Sc5AlN6 [C2/m], -0.5% biaxial strain in the (001) plane
functional: PET-OMat-S (machine-learned potential)
average volume per atom: 11 Å3/atom

CdZn2Te3 [#156]
functional: SevenNet-l3i5 (machine-learned potential)
average volume per atom: 32 Å3/atom

FeMn3 [#47]
functional: PET-OMat-S (machine-learned potential)
average volume per atom: 11 Å3/atom

Cr3Si (trichromium silicide) [#223]
functional: GGA-PBEsol
average volume per atom: 11 Å3/atom
observed: volume = 11.81 Å³/atom (diffraction)

ordered LiTa0.5Nb0.5O3 [#5], -0.5% biaxial strain in the (100) plane
functional: GGA-PBEsol
average volume per atom: 12 Å3/atom

HfZrCN [P4/mmm], at 1.5 GPa
functional: PET-MAD-S 1.6 (machine-learned potential)
average volume per atom: 12 Å3/atom

NiTeO3F [#14]
functional: PBE+U
average volume per atom: 12 Å3/atom

Cd4S3Se [P-43m], +1% uniaxial strain along [110]
functional: PET-OMAD-S (machine-learned potential)
average volume per atom: 26 Å3/atom

Sc2InN3 [#12]
functional: PET-OMAD-S (machine-learned potential)
average volume per atom: 12 Å3/atom

ordered InP0.5As0.25Sb0.25 [#111]
functional: LDA
average volume per atom: 28 Å3/atom

TaW2MoSe8 [Pmm2]
functional: GFN1-xTB (tight binding)
average volume per atom: 19 Å3/atom

β-gallium selenide [#194], +0.8% biaxial strain in the (0001) plane
functional: vdW-DF-cx
average volume per atom: 25 Å3/atom
observed: unstrained GaSe (P63/mmc): volume = 24.13 Å³/atom (diffraction)

Ti2MoCu3 [#156]
functional: LDA
average volume per atom: 13 Å3/atom

Rb2FeSe2O6 [R-3m]
functional: PBE+U
average volume per atom: 17 Å3/atom

KCoSe2 [C2/c]
functional: GGA-PBEsol
remark: not the ground state
average volume per atom: 24 Å3/atom

ordered Cd0.25Mg0.5Zn0.25Te [#111]
functional: CHGNet 0.3.0+D3(BJ) (machine-learned potential)
average volume per atom: 32 Å3/atom

ScSi2NbO8 [#119], +2.4% biaxial strain in the (001) plane
functional: MACE-MPA-0 (machine-learned potential)
average volume per atom: 11 Å3/atom

GeGa2Te4 [R-3m]
functional: LDA
average volume per atom: 26 Å3/atom

FePtNi6 [P4/mmm], -1% biaxial strain in the (110) plane
functional: SevenNet-l3i5 (machine-learned potential)
average volume per atom: 11 Å3/atom

MgZn3O4 [I-42m]
functional: GGA-PBE
average volume per atom: 12 Å3/atom

tetragonal lead titanate [#99], +2.4% biaxial strain in the (001) plane
functional: PET-MAD-S 1.6 (machine-learned potential)
average volume per atom: 13 Å3/atom
observed: unstrained PbTiO3 (P4mm): volume = 12.66 Å³/atom (90 K, diffraction)

B4As3Sb [#8], -1% biaxial strain in the (001) plane
functional: AM05
average volume per atom: 15 Å3/atom

NbMoO5 [#107]
functional: CHGNet 0.3.0 (machine-learned potential)
average volume per atom: 19 Å3/atom

PdCo3 [Pmmm]
functional: PET-OMat-S (machine-learned potential)
average volume per atom: 12 Å3/atom

Ag2Te (silver telluride) [#64]
functional: SevenNet-0 (machine-learned potential)
average volume per atom: 24 Å3/atom
observed: Ag2Te (P21/c): volume = 22.56 Å³/atom (297 K, diffraction)

ZrS2 (zirconium disulfide) [#225]
functional: GGA-PBEsol
average volume per atom: 20 Å3/atom

Mg2CdZn3O6 [#156], +3% biaxial strain in the (0001) plane
functional: MACE-MPA-0 (machine-learned potential)
average volume per atom: 13 Å3/atom

α-cesium lead iodide, at 4 GPa
functional: PET-OMAD-S+D3(BJ) (machine-learned potential)
average volume per atom: 40 Å3/atom
observed: CsPbI3 (Pnma) at ambient pressure: volume = 44.39 Å³/atom (293 K, diffraction)

ZnTiAg2 [#225]
functional: r²SCAN
average volume per atom: 16 Å3/atom

Ta5Nb3C8 [R3m], +1.5% uniaxial strain along [0001]
functional: PET-OMAD-S (machine-learned potential)
average volume per atom: 11 Å3/atom

orthorhombic TiNiSi, -1.5% biaxial strain in the (010) plane
functional: SevenNet-l3i5 (machine-learned potential)
average volume per atom: 13 Å3/atom
observed: unstrained TiNiSi (Pnma): volume = 13.19 Å³/atom (diffraction)

ordered CdSe0.5Te0.5 [#156], -1.5% biaxial strain in the (0001) plane
functional: PBE+D3
average volume per atom: 31 Å3/atom